DFT results

compound & symmetry & case & method & result & expt. \\
\hline
Ba$_3$Al$_4$O$_9$ & #2 & - & r2SCAN & cell volume per atom 15.9 Å³/atom & - \\
rhombohedral pyrochlore La$_3$Zn$_2$Sb$_3$O$_{14}$ & - & hole carriers & r2SCAN + SOC & maximum power factor divided by relaxation time at 300 K 14 ×10¹⁰ W/(m K² s); maximum power factor divided by relaxation time at 600 K 24 ×10¹⁰ W/(m K² s); maximum power factor divided by relaxation time at 900 K 26 ×10¹⁰ W/(m K² s) & - \\
Ca$_3$In$_2$P$_4$ & #58 & electron carriers & r2SCAN + SOC & maximum power factor divided by relaxation time at 300 K 8.6 ×10¹⁰ W/(m K² s); maximum power factor divided by relaxation time at 600 K 20 ×10¹⁰ W/(m K² s); maximum power factor divided by relaxation time at 900 K 31 ×10¹⁰ W/(m K² s) & - \\
SrZrO3 & P4mm & - & r2SCAN & longitudinal piezoelectric e constant maximised over direction 6.09 C/m²; hydrostatic piezoelectric strain coefficient (magnitude) 14.9 pC/N; highest longitudinal piezoelectric coefficient g 57.4 mV m/N; highest thickness coupling coefficient k_t² 27.9 %; maximum thickness-shear electromechanical coupling coefficient k² 35.2 % & - \\
Mg3BiSb & P21/m & at 300 K & r2SCAN+rVV10 & median v$_g$ (heat carriers, highest-κ direction) 1.4 km s⁻¹; median phonon scattering time for heat-carrying modes in the direction of best heat conduction 20 ps & - \\
V3Co & Pm-3n & - & r2SCAN & mean on-site force constant Φ$_{ii}$ of V 188 N/m; mean on-site force constant Φ$_{ii}$ of Co 161 N/m & - \\
Ruddlesden-Popper Sr2TiO4 & I4/mmm & at 300 K & r2SCAN & lattice heat conductivity 6.0 W/m·K; k$_L$ (no isotope scattering) 6.1 W/m·K; phonon thermal conductivity κ$_{ph}$ in grains of size 100 nm 4.6 W/m·K; lattice component of thermal diffusivity 2.4 mm²/s; constant-volume volumetric heat capacity ρc_v 2.50 MJ/(m³ K); heat-capacity-weighted anharmonic linewidth-to-frequency ratio in percent 3.6 & Sr2TiO4 (I4/mmm): thermal conductivity 2.9 W/(m K) (film, 200 nm, along c, 295 K, time-domain thermoreflectance) \\
CaRuO$_4$ & #2 & at 300 kelvin & r2SCAN & a-axis lattice thermal conductivity of a single 100 nm grain 2.8 W/m·K; intragrain lattice thermal conductivity along b for a grain size of 100 nm 2.4 W/m·K; intragrain lattice thermal conductivity along c for a grain size of 100 nm 2.9 W/m·K & - \\